First-principles data

PET-OMAD-S+D3(BJ) (machine-learned potential) run on GeTiO4 [Cmmm] finished: lowest zone-centre optic mode frequency (negative when imaginary) = 97.27 cm⁻¹, lattice thermal conductivity at 300 K, averaged over x, y and z = 23.11 W/m-K, average lattice thermal conductivity of the isotopically pure crystal at 300 K = 23.59 W/m-K
r²SCAN+rVV10 run on CoC2N2S2 [C2/m], at 1.5 GPa finished: longest S bond length in the first coordination shell = 1.638 angstrom, volumetric change = -5.310 %
r2SCAN run on VMoN [P4/nmm] finished: phonon-limited basal-plane resistivity at 300 K = 59.60 μΩ·cm, phonon resistivity ρph parallel to c at T = 300 K = 102.7 μΩ·cm, electron-phonon interaction constant lambda = 0.901, electronic MFP λe (T = 300 K) = 2.197 nm
PBEsol run on Ba2SrSc [P4mm] (remark: doubtful: two programs disagree under PBEsol) finished: ρλ along the c-axis = 27.99 10⁻¹⁶ Ω m²
LDA run on BeCuAgSnTe4 [I-4] (remark: doubtful: it includes the strain energy of another functional's geometry) finished: energy of mixing ΔE_mix (reference states: BeCu2SnTe4 and BeAg2SnTe4, both in space group I-4) = -6.734 meV atom⁻¹
PBEsol run on lanthanum lutetium oxide [P-6m2] finished: hole effective mass (harmonic mean over directions) = 1.742 mₑ, Hill-averaged shear modulus GH = 39.26 GPa, Hill-averaged Young's modulus = 105.3 GPa, c11 = 144.7 GPa, c12 = 94.72 GPa
r²SCAN-L run on SrCaNH [R3m] finished: electron effective mass m* = 0.71 mₑ
HSE06 run on IrCu2Al3 [P-3m1] finished: lowest zone-centre optic mode frequency (negative when imaginary) = 106.0 cm⁻¹
r2SCAN run on CaC2N2SeS [P-1] (remark: doubtful: it relaxed to a cell whose proportions differ from the given one's by over 8%) finished: hole effective mass (harmonic mean over directions) = 1.710 mₑ, largest normal-mode wavenumber at the simulation cell's Brillouin-zone center = 2080 cm⁻¹, energy of mixing ΔE_mix (reference states: CaC2N2S2 and CaC2N2Se2, both in space group C2/c) = 2.388 meV atom⁻¹
LAK run on PtIrSi [F-43m] finished: ΔHf = -0.7 eV per atom
HSE06+D3 run on H5NCl2 [Imm2], at 8 GPa finished: calculated direct band gap = 7.759 eV
PET-OMAD-S (machine-learned potential) run on InZn4Al2 [C2/m] (remark: doubtful; without LO-TO splitting) finished: top zone-centre optical mode = 380 cm⁻¹
HSE12s+SOC run on Al2InGaN4 [Amm2] finished: atomic volume = 12 Å^3/atom
optB88-vdW run on elemental phosphorus [P2/m] finished: atomic volume = 21 Å^3/atom; vs experimental value: P (Cmce): volume 19.03 Å³/atom (293 K, diffraction)
vdW-DF3-opt1 run on Ba2BiSbO5 [P21] finished: hole effective mass (harmonic mean over directions) = 1.872 mₑ
r2SCAN run on Al2PAs [P-4m2], +1.2% uniaxial strain along [001] finished: a-axis lattice constant = 3.925 angstrom, unit cell dimension c = 5.640 angstrom, ρ = 3.054 g/cm³, mean NN distance = 2.403 angstrom, d_min(As–first shell) = 2.444 angstrom, longest As bond length in the first coordination shell = 2.444 angstrom